Calculated properties

Q: What does HSE06@PBE give for As2Se3 (C2/m, No. 12) ((100)-plane biaxial strain: -1%)?
A: The computed band gap E_g is 0.83 eV.
As measured, unstrained As2Se3 (amorphous) has an optical gap of 1.8 eV (approximate).

Task: estimate the PBE result for TlSbO3 (R-3, No. 148).
Answer: computed band gap E_g 2.47 eV

Q: What does LDA give for BN (P-6m2)?
A: The computed band gap E_g is 4.20 eV.
Measurements on BN (P-6m2) find an optical gap of 6.04 eV (deep-UV cryogenic micro-photoluminescence of the exciton).

Q: What does LDA give for LiMn2S4 (Fd-3m, No. 227)?
A: The computed band gap E_g is 0.00 eV.

Q: What does PBEsol give for RbAu (Pm-3m, No. 221) ((001)-plane biaxial strain: -4.5%)?
A: The computed band gap E_g is 0.00 eV.

Task: estimate the LAK result for In4GaP5 (Imm2) (-3.6% uniaxial strain along [001], other dimensions held).
Answer: computed band gap E_g 1.83 eV
As measured, unstrained Ga0.2In0.8P (alloy, F-43m) has a band gap of 1.54 eV (single crystal, 300 K, direct, absorption).

Q: What does PBEsol give for FeB-type YCu (Pnma)?
A: The computed band gap E_g is 0.00 eV.
When YCu (B2 (CsCl type), Pm-3m) is measured, the band gap is 0 eV (a metal, no gap).

Q: What does HSE06 give for Li3SbO4 (Pmn21)?
A: The computed band gap E_g is 4.38 eV.